{"formula": "Na2MoTcO6", "sg": "P2_1/c, #14", "xc": "r2SCAN+rVV10", "theoretical bandgap [eV]": 0.00}
{"formula": "Au2Al2Sn", "sg": "P6_3/mmc, #194", "xc": "DFT-r2SCAN", "theoretical bandgap [eV]": 0.00}
{"formula": "Tl2WSe4", "sg": "Pnma", "xc": "DFT-HSE06", "theoretical bandgap [eV]": 2.13}
{"formula": "Li4ScMgBi3", "sg": "R3m, #160", "xc": "DFT-HSE06", "theoretical bandgap [eV]": 0.42}
{"formula": "EuInN", "sg": "P4/nmm, #129", "xc": "DFT-r2SCAN", "theoretical bandgap [eV]": 0.00}
{"formula": "Pb2ReO4F3", "sg": "Cc, #9", "xc": "DFT-HSE06", "theoretical bandgap [eV]": 4.57}
{"formula": "RbAuS", "sg": "Cmcm, #63", "xc": "DFT-HSE06", "theoretical bandgap [eV]": 2.94}
{"formula": "LaCuS2", "sg": "P2_1/c, #14", "xc": "DD-r2SCANH with spin-orbit coupling", "theoretical bandgap [eV]": 2.28}
{"formula": "Mg5TeSe3S", "sg": "P1", "xc": "DD-RSH-CAM with spin-orbit coupling", "theoretical bandgap [eV]": 4.19}
{"formula": "BiCuOTe", "sg": "P4/nmm", "xc": "DFT-HSE06", "theoretical bandgap [eV]": 0.53, "experiment": "band gap = 0.4 eV (optical measurement)"}
{"formula": "K3Pd4F13", "sg": "I4/mmm", "xc": "DFT-HSE06", "theoretical bandgap [eV]": 1.76}
{"formula": "La2RhAuSn2", "sg": "P2_1/m, #11", "xc": "DFT-r2SCAN", "theoretical bandgap [eV]": 0.00}